Simulation summary

crystal	symmetry	theory	remark	calculated band-gap energy [eV]	experimental value
Rb$_2$Y$_2$ZrS$_6$	C2/m, No. 12	HSE06	-	2.85	-
Cs$_4$Rb$_2$SbAs	P$\bar{6}$m2, No. 187	r2SCAN+rVV10	-	0.27	-
LiSrB$_3$S$_6$	Cc, No. 9	HSE06	-	3.92	-
Sr$_3$W$_2$N$_6$	I4/mmm, No. 139	HSE06	-	0.00	-
Pr2H2Br3Cl	P3m1	HSE06	4f levels left out	4.73	-
Lu$_2$SiAt$_2$	R$\bar{3}$m, No. 166	HSE06	-	0.42	-
CmTlPo$_2$	R$\bar{3}$m, No. 166	HSE06	-	0.91	-
K$_2$SnTe$_3$	Cmce, No. 64	HSE06	-	1.64	-
KZnBe3F9	P-6c2	HSE06	-	8.79	-
orthorhombic CrVO$_4$	-	HSE06	-	3.77	optical gap = 2.62 eV (from a Tauc plot for direct transitions, at room temperature, by optical absorption, on a pressed polycrystalline pellet)
CoPdPt$_2$O$_6$	Cmmm, No. 65	HSE06	-	2.12	-
Rb$_2$PbHgO$_4$	C2, No. 5	r2SCAN	-	1.46	-